Computed values

| formula | system | functional | remark | highest zone-center phonon [cm-1] | lab value |
|---|---|---|---|---|---|
| NaCl-type indium monoantimonide | +1.5% biaxial strain in the (001) plane, other dimensions held | r2SCAN | without LO-TO splitting | 105 | unstrained InSb (zincblende, F-43m): highest zone-centre phonon = 179.6 cm⁻¹ (300 K, polarized micro-Raman) |